Computed values

Cu2ZnSnSe4 (I-42m), -2.4% biaxial strain in the (110) plane | MACE-MPA-0 (machine-learned potential) | average volume per atom: 23.3 Å³/atom [expt.: unstrained Cu2ZnSnSe4 (I-42m): volume = 22.93 Å³/atom (diffraction)]
BaSrTi2O6 (Amm2), -1.5% uniaxial strain along [001] | rigid-ion Morse (force field) (remark: doubtful) | average volume per atom: 12.4 Å³/atom